First-principles data

rVV10 gives GeAs2S4 in R-3m a calculated minimum direct band gap of 0.859 eV. HSE03 gives Na2Se (disodium selenide) in P-3m1, trigonal a calculated minimum direct band gap of 2.022 eV. DFT-LDA predicts that YAlO2S in P4mm has a calculated minimum direct band gap of 3.175 eV. HSE predicts that In5Ga2N7 in I-4m2, tetragonal has a calculated minimum direct band gap of 0.953 eV and a direction-averaged hole mass mh (harmonic mean) of 0.226 m₀. HSE gives wolframite-type scandium orthotantalate (+2% [100] uniaxial strain) a calculated minimum direct band gap of 5.747 eV. HSE predicts that MgZn4S5 in I-4 (on the lattice of MgZn4Se5) has a calculated minimum direct band gap of 2.883 eV. evGW0@r2SCAN predicts that ordered Mg0.5Cd0.5S in R3m, rhombohedral (+1% [0001] uniaxial strain) has a calculated minimum direct band gap of 3.440 eV. optB88-vdW predicts that SrSc2TiO6 in P-3m1, trigonal (keeping the SrSc2HfO6 lattice) has a calculated minimum direct band gap of 1.871 eV. When BaMgBiF (P4/nmm) is measured, the band gap is 0.9 eV (LaOAgS-type (1111) tetragonal, powder, diffuse reflectance). GGA-PBEsol predicts that BaMgBiF in P4/nmm, tetragonal has a calculated minimum direct band gap of 0.973 eV. TPSSh predicts that HgZn3Se2Te2 in P3m1 (+1.5% uniaxial strain along [11-20]) has a calculated minimum direct band gap of 0.411 eV. DSH gives BaMgPF in P4/nmm, tetragonal a calculated minimum direct band gap of 3.005 eV. GGA-PBEsol gives MgCdTe2 in R3m (-3% uniaxial strain along [0001]) a calculated minimum direct band gap of 1.155 eV. HSE gives Sr2OPo in P4/nmm, tetragonal (+4.5% shear deformation between [001] and [110]) a calculated minimum direct band gap of 2.595 eV. HSE predicts that Be2ZnSe3 in Cc, monoclinic (under biaxial strain of +3.6% in the (001) plane, other dimensions fixed) has a calculated minimum direct band gap of 3.521 eV. evGW@r2SCAN gives Sc2AlN3 in Immm, orthorhombic (pressurized to 2.5 GPa) a calculated minimum direct band gap of 3.223 eV. HSE gives ordered Cd0.75Hg0.25Se in P-43m, cubic a calculated minimum direct band gap of 1.043 eV.